## NbCrO₄ in Cmmm, spins alternating (001) planes
PBE results
maximum local spin moment: 2.300 μB
energy referenced to the state obtained from a ferromagnetic (FM) initial guess: 4.39 meV per Cr atom

## Co₂CuCa₂O₅ in C2
r2SCAN results
maximum local spin moment: 2.630 μB

## hexagonal Gd2O2S in P-3m1
PBE results
maximum local spin moment: 6.772 μB
experiment: ordered moment 6.78 μB (powder, for Gd, 1.8 K, magnetisation plateau above 12 T)

## Cr₄Ti₄CN₇ in Amm2
PBE results
remark: doubtful
maximum local spin moment: 2.325 μB

## CrCl3, sheet, -1.5% biaxial strain in its plane
MS2 results
maximum local spin moment: 2.687 μB

## MnTi₂AgF₁₀ in Fddd
r2SCAN results
maximum local spin moment: 4.620 μB

## Mn₂Ta in P6₃/mmc, -3% biaxial strain in the (10-10) plane, other dimensions held
PBEsol results
remark: doubtful
maximum local spin moment: 0.000 μB

## Ni₆La₂Ba₄O₁₃ in Fmmm
r2SCAN results
maximum local spin moment: 1.600 μB

## Bi2FeAlO6 in R-3
r2SCAN results
maximum local spin moment: 4.114 μB

## Cr₄FeMgO₈ in Imm2, +0.75% uniaxial strain along [100]
r2SCAN results
maximum local spin moment: 3.566 μB

## VTi₃O₈ in Cm, +2% biaxial strain in the (001) plane, other dimensions held
PBEsol results
maximum local spin moment: 0.661 μB
average of the two in-plane principal stresses (tension taken as positive): 8.070 GPa

## PtFe in Pm-3m
PBEsol results
remark: not the ground state
maximum local spin moment: 2.969 μB
experiment: PtFe (chemically ordered): ordered moment 2.8 μB (for Fe, neutron diffraction)

## Ba2FeNbO6 in P4/mmm
HSEsol results
remark: not the ground state
maximum local spin moment: 4.206 μB

## MnNaH₃ in Pm-3m, -1.5% biaxial strain in the (111) plane
PBEsol results
remark: not the ground state
maximum local spin moment: 3.736 μB
strain energy per atom: 1.725 meV/atom
average of the two in-plane principal stresses (tension taken as positive): -1.688 GPa

## FePb₂AsO₆ in Fm-3m, at 5 GPa
PBEsol results
maximum local spin moment: 3.879 μB

## ReMgSr₂O₆ in Fm-3m
PBE results
remark: doubtful
maximum local spin moment: 0.735 μB